Computed values

PbMg2N2 [P-3m1] was studied in DFT (PBE) (remark: doubtful: the gap is so narrow that the bands may be crossed or inverted), where its computed smallest direct gap equals 0.160 eV.
Within DFT (PBE), K2HgTiTe4 [I-42m] (-4.5% (001) biaxial strain) is found to have an energy relative to the unstrained cell of 17.00 meV/atom and a mean in-plane stress, positive in tension of -1.823 GPa.
In experiments on K2AgF4 (Cmce), the volume is 17.95 Å³/atom (200 K, diffraction). K2AgF4 [C2/m] was studied in optB88-vdW, where its volume equals 17 Å³/atom.
Within AM05+U, Cu2InGaO4 [C2/m] (remark: doubtful) is found to have a hole mass (harmonic mean over directions) of 2.132 m_e.